Compound	Symmetry	observed	Theory	Remark	Result
orthorhombic ZnGeN2	Pna21	a = 5.467, b = 6.446, c = 5.191 Å (powder XRD, on the paper's own axes)	optB86b-vdW	-	a-axis length 5.474 angstrom; cell parameter along the b axis 6.450 angstrom; length of lattice vector c 5.220 angstrom
skutterudite iridium triarsenide	-	bulk modulus = 150 GPa (skutterudite)	revPBE+D3	-	bulk modulus B$_{0}$ 147 GPa
rhombohedral titanium(III) fluoride	R$\bar{3}$c	formation enthalpy = -1435 kJ/mol (298 K)	BEEF-vdW	-	ΔH$_{f}$ -3.45 eV per atom
chalcopyrite copper gallium disulfide	I$\bar{4}$2d	-	RPBE	-	highest phonon frequency as q → 0 including the nonanalytic term 354 cm-1
perovskite O$_{3}$TiY	-	highest zone-centre phonon = 650 cm⁻¹ (single crystal, 80 K, polarized Raman scattering)	LAK	without LO-TO splitting	ω$_{max}$(Γ) 611 cm-1
Cs$_{2}$HgS$_{8}$Sn$_{3}$	P2$_{1}$2$_{1}$2$_{1}$	-	PBE	-	ΔH$_{f}$ -0.62 eV per atom
BBe$_{2}$HO$_{4}$	Pbca	-	r²SCAN	-	ε$_{inf}$ 2.54
Be2C	Fm-3m	-	HSEsol	-	calculated minimum direct band gap 5.16 eV